Calculated properties

MnAl in Pm-3m, under uniaxial strain of +0.75% in the [111] direction by TM -> density of electronic states g(E) within roughly 0.2 eV on either side of the Fermi level 0.976 states/eV per atom, average band velocity magnitude at EF 2.762 10⁵ m/s, degree of spin polarisation around EF -82.30 %, maximum local spin moment 1.904 μB, E(ε) − E(0) 0.130 meV per atom, uniaxial stress (tension positive) 2.214 GPa [measured: unstrained MnAl (τ, P4/mmm): ordered moment = 1.94 μB (for Mn)]
Zn8S5Se2Te in P3m1, -0.75% biaxial strain in the (0001) plane by GGA-PBEsol -> median photon energy of the optical transitions 5.521 eV, E(ε) − E(0) 1.302 meV per atom, avg. in-plane stress (+ = tension) -1.089 GPa
Ga4C2SSe in I-4, on the lattice of Al4C2SSe by optB88-vdW -> orientationally averaged effective hole mass (harmonic average) 0.296 m_0
HfZrSiP in P-6m2 by LDA -> V/N 18 Å³/atom
urea (CH4N2O) in P-421m, at 4 GPa by HSE06+D3 -> V/N 8 Å³/atom [measured: CH4N2O (P-421m) at ambient pressure: volume = 9.11 Å³/atom (293 K, diffraction)]
Mg4Pt3Al in P4/mmm, lattice parameters set to Mg4Pt3In values by LDA -> density of electronic states g(E) within roughly 0.2 eV on either side of the Fermi level 0.330 states/eV per atom
B2 CoFe in Pm-3m, +4.5% biaxial strain in the (110) plane by GGA-PBEsol -> density ρ 8.236 g/cm³, average nearest-neighbor distance 2.408 Å, minimum first-shell distance around Co 2.408 Å, d_max from Co to its first coordination shell 2.533 Å, lattice strain Δd/d0 of the (110) planes -3.368 % [measured: unstrained CoFe (wairauite, Pm-3m): density = 8.2 g/cm³]
Mg2MnSe3 in Imm2, parallel spin configuration by r²SCAN -> V/N 26 Å³/atom
MgMnMo2O8 in P2, +1% (010) biaxial strain by mBJ -> magnetization M 0.4 Bohr magnetons per atom
FeNiCu2 in I-4m2 by r²SCAN -> formation enthalpy 0.1 eV per atom
IrMoO5 in Amm2, at 2 GPa by LDA -> density of electronic states g(E) within roughly 0.2 eV on either side of the Fermi level 0.281 states/eV per atom
Cd5SeTe4 in I-4 by MACE-MPA-0 (machine-learned potential) -> arithmetic mean of the Voigt and Reuss shear moduli 12.49 GPa, modulus of elasticity (Hill average) 33.43 GPa, elastic constant C11 47.77 GPa, elastic constant C12 25.57 GPa, elastic constant C13 29.79 GPa, elastic constant C33 43.45 GPa
NpPt in Cmcm, +2% (001) biaxial strain by GGA-PBEsol -> magnetization M 2.0 Bohr magnetons per atom
InAl5P2As4 in P3m1, at 1 GPa by HSE06 -> lattice parameter a 3.994 Å, c-axis lattice parameter 19.62 Å, density ρ 3.745 g/cm³, average nearest-neighbor distance 2.421 Å, minimum first-shell distance around As 2.428 Å, d_max from As to its first coordination shell 2.613 Å
InGa4AsPSb3 in P1 by r²SCAN (remark: doubtful: the gap is so narrow that the bands may be inverted) -> orientationally averaged effective hole mass (harmonic average) 0.060 m_0
FeCo2Ga3 in P4/mmm, +3% (001) biaxial strain by MVS (remark: doubtful: the cells may be in different spin or electronic states, so their differences needn't come from the stated change) -> magnetization M 0.5 Bohr magnetons per atom
Sr2CaPBi in P4/mmm, at 1.5 GPa by r²SCAN+D4 -> V/N 34 Å³/atom
NaAuSe in Cmme by GGA-PBEsol -> orientationally averaged effective hole mass (harmonic average) 0.882 m_0, arithmetic mean of the Voigt and Reuss shear moduli 7.45 GPa, modulus of elasticity (Hill average) 20.29 GPa, ν (Hill average) 0.361, longitudinal acoustic velocity (polycrystalline average) 2.312 km s⁻¹
MoPt5 in P4/mmm by GGA-PBEsol -> density ρ 19.77 g/cm³, average nearest-neighbor distance 2.732 Å, lattice parameter a 2.739 Å, c-axis lattice parameter 12.00 Å, mean bond length between the Mo site and its 12 nearest neighbours 2.730 Å
β-InSe in P6_3/mmc, +1% (0001) biaxial strain by r²SCAN+D4 -> V/N 30 Å³/atom
Zr4Ir2Co in R-3m, at 16 GPa by optPBE-vdW -> magnetization M 0.1 Bohr magnetons per atom
SmS2 in Pbcm by r²SCAN+D3(BJ) -> theoretical Eg 0.0 eV
Ti2TaNbCo12 in P4/mmm, -0.8% uniaxial strain along [100] by r²SCAN -> V/N 11 Å³/atom
AgCNSe in Pnnm, +2.4% biaxial strain in the (010) plane by HSE06 -> theoretical Eg 3.1 eV
Zr3NbAl2C2 in P3m1 by r²SCAN -> elastic constant C33 246.7 GPa, elastic constant C44 109.9 GPa, ν (Hill average) 0.211, longitudinal acoustic velocity (polycrystalline average) 7.066 km s⁻¹, transverse acoustic velocity vT in polycrystalline form 4.274 km s⁻¹, ΘD (elastic) 551.6 K
In2Ga2P3As in Pm, +0.75% biaxial strain in the (001) plane by r²SCAN -> orientationally averaged effective hole mass (harmonic average) 0.168 m_0, E(ε) − E(0) 1.097 meV per atom, avg. in-plane stress (+ = tension) 1.082 GPa
Ti5Nb4Ir in P4/mmm by PET-OMAD-S (machine-learned potential) -> formation enthalpy -0.2 eV per atom
Cu3Au-type PtCu3, -1% (110) biaxial strain by vdW-DF -> density of electronic states g(E) within roughly 0.2 eV on either side of the Fermi level 0.392 states/eV per atom
Cs2BaCd2Se4 in C2/m, lattice parameters set to Cs2BaCd2Te4 values by ωB97X -> theoretical Eg^dir 6.334 eV
Sr2ScNbO6 in Fm-3m by GGA-PBEsol -> electron effective mass m* 0.57 m_0
Sr2CaB6O12 in R-3, lattice parameters set to Ba2CaB6O12 values by r²SCAN -> electron effective mass m* 0.56 m_0
Sr2SnO4 in P4_2/ncm, under uniaxial strain of -1% in the [001] direction by HSE06 -> theoretical Eg^dir 4.649 eV, median photon energy of the optical transitions 10.94 eV, E(ε) − E(0) 0.771 meV per atom, uniaxial stress (tension positive) -1.533 GPa [measured: unstrained Sr2SnO4 (Cmce): optical gap = 4.6 eV (roughly, at an unstated temperature, by optical absorption)]